DFT results

PBEsol predicts that CeCo2Ga2 (I4/mmm) has a magnetic moment per atom of 0.00 μB/atom.
HSE06 gives Ag2CuSiS2Se2 (C2) a density of electronic states g(E) within roughly 0.2 eV on either side of the Fermi level of 0.562 states/eV per atom.
r²SCAN+rVV10 predicts that BrCl$_{2}$Li$_{2}$Rb (Immm) (+1.6% [010] uniaxial strain, lateral dimensions fixed) has a conduction-band effective mass of 0.40 m₀.
PBEsol predicts that IrAuS4 (P2/m) has a polycrystalline transverse sound velocity of 2.457 km s⁻¹ and a Debye temperature Θ$_{D}$ from the average sound velocity of 306.9 K.
r2SCAN predicts that Al$_{2}$Mg$_{3}$O$_{8}$Si (Cm) ((010)-plane biaxial strain: +0.5%) has a calculated band gap of 4.31 eV.
r²SCAN+D3(BJ) predicts that CH7N7O4 (Pc) (at 2 GPa) (remark: doubtful) has a directionally averaged hole effective mass (harmonic mean) of 4.228 m₀.
r2SCAN predicts that Pd3Au2Sn3 (R-3m) has a cell volume per atom of 18.8 Å³ per atom.
DD-PBE0 predicts that BInN$_{2}$ (P3m1) (at the lattice parameters of GaBN$_{2}$) has a calculated band gap of 2.68 eV.
r²SCAN+D3(BJ) gives Ga$_{2}$SeTe (P6$_{3}$mc) ((0001) in-plane biaxial strain of +1.6%, no out-of-plane cell relaxation) (remark: without LO-TO splitting) an ω$_{max}$(Γ) of 290 cm^-1.
PET-OMAD-S (machine-learned potential) gives Ag$_{2}$Cu$_{3}$Al$_{5}$ intermetallic (Cm) a cell volume per atom of 15.0 Å³ per atom.
SCAN gives K3SbO4 (Imm2) a directionally averaged hole effective mass (harmonic mean) of 3.457 m₀.
r2SCAN predicts that Co$_{4}$NiCu$_{5}$ intermetallic (P3m1) has a density of electronic states g(E) within roughly 0.2 eV on either side of the Fermi level of 0.581 states/eV per atom, an electron spin polarization in an energy window around E$_{F}$ of -50.26 % and a largest local spin magnetic moment μ$_{spin}$ of 1.975 μ_B.
HSE06 gives O$_{2}$Si (Cc) (under +3% shear between [010] and [001]) a conduction-band effective mass of 0.57 m₀. Measurements on O2Si (amorphous) find an electron mass of 0.5 m_e (film, tunnelling effective mass, thermally grown thin oxide, Fowler-Nordheim tunnelling).
r2SCAN gives Sr$_{2}$LuInTe$_{4}$ (strontium lutetium indium telluride) (P2/m) a unit cell dimension a of 7.820 Å, a length of lattice vector b of 4.598 Å, a c lattice constant of 8.204 Å, a density of 5.794 g/cm^3, an average nearest-neighbour interatomic distance of 3.173 Å and a conventional unit cell angle β of 108.6 °.
PBEsol gives O$_{6}$PbSiTi$_{2}$ (Fm$\bar{3}$m) (at 8 GPa) a cell volume per atom of 11.2 Å³ per atom.
HSE06+D3(BJ) predicts that C$_{12}$F$_{8}$N$_{4}$S$_{2}$ (C2/m) has a calculated direct gap E$_{g}$,dir of 1.475 eV.
DSH gives BeP$_{2}$ (beryllium phosphide) (P2$_{1}$/c) ((010)-plane biaxial strain: -0.5%) a calculated direct gap E$_{g}$,dir of 1.797 eV.
HSE06@PBE predicts that Ge$_{2}$O$_{8}$SiSn (Imm2) has a calculated direct gap E$_{g}$,dir of 3.732 eV.
HSE06 predicts that Sr$_{2}$NiCu intermetallic (P6$_{3}$/mmc) has a density of electronic states g(E) within roughly 0.2 eV on either side of the Fermi level of 0.650 states/eV per atom.
PBEsol+U gives TbPtC$_{2}$ (terbium platinum carbide) (Amm2) a magnetic moment per atom of 1.54 μB/atom.
N12 gives In2Al4N3P3 (P3m1) a formation energy of -0.26 eV per atom.
BEEF-vdW predicts that Zn$_{2}$CrS$_{4}$ (zinc chromium sulfide) (Ama2) has a density of electronic states g(E) within roughly 0.4 eV on either side of the Fermi level of 0.359 states/eV per atom, an electron spin polarization in an energy window around E$_{F}$ of 89.26 % and a largest local spin magnetic moment μ$_{spin}$ of 2.131 μ_B.
AM05 gives AlGaN2 (R-3m) (remark: doubtful: it includes the strain energy of another functional's geometry) a total-energy difference E − E(ordered P$\bar{3}$m1) of 7.096 meV atom⁻¹.
PBEsol predicts that AlB$_{2}$Mn$_{2}$ MAB phase ((100)-plane biaxial strain: +2.4%) has a unit cell dimension a of 2.826 Å, a length of lattice vector b of 11.26 Å, a c lattice constant of 2.865 Å, a density of 5.773 g/cm^3, an average nearest-neighbour interatomic distance of 2.001 Å and a minimum first-shell distance around Al of 2.311 Å. As measured, AlB2Mn2 (Cmmm) has a = 2.92, b = 11.061, c = 2.896 Å (powder XRD, on the paper's own axes).
r2SCAN predicts that Y$_{3}$GaO$_{6}$ (yttrium gallium oxide) (R3) has a cell volume per atom of 13.1 Å³ per atom.
PBEsol gives NO$_{3}$Sr$_{2}$Ta (Immm) (at 8 GPa) a cell volume per atom of 13.9 Å³ per atom.
CAM-B3LYP gives K$_{2}$NaUI$_{6}$ (potassium sodium uranium iodide) (Fm$\bar{3}$m) a largest local spin magnetic moment μ$_{spin}$ of 2.928 μ_B.
PET-OMAD-S (machine-learned potential) gives Sc$_{4}$ZrCd$_{5}$ intermetallic (P4/mmm) (at the lattice parameters of Sc$_{4}$ZrZn$_{5}$) a G$_{Hill}$ of 41.22 GPa, a Young's modulus (Voigt–Reuss–Hill average) of 113.0 GPa, an elastic stiffness coefficient c$_{11}$ of 158.7 GPa, an elastic stiffness coefficient c$_{12}$ of 136.7 GPa, an elastic stiffness coefficient c$_{13}$ of 139.2 GPa and an elastic stiffness coefficient c$_{33}$ of 160.3 GPa.
PBEsol gives CNTiZr (P4/mmm) a compression modulus of 263 GPa.
MACE-MPA-0 (machine-learned potential) gives Nb$_{2}$MoCo intermetallic (P4/mmm) a compression modulus of 205 GPa.
HSE06 predicts that La$_{2}$NiCu intermetallic (Amm2) (under +6.75% shear between [100] and [001]) has a density of electronic states g(E) within roughly 0.2 eV on either side of the Fermi level of 0.650 states/eV per atom and an average Fermi velocity of 4.031 10⁵ m/s.
rVV10 predicts that S$_{4}$Se$_{2}$Sn$_{2}$W (P1) (P1 ordered phase) has a cell volume per atom of 23.7 Å³ per atom.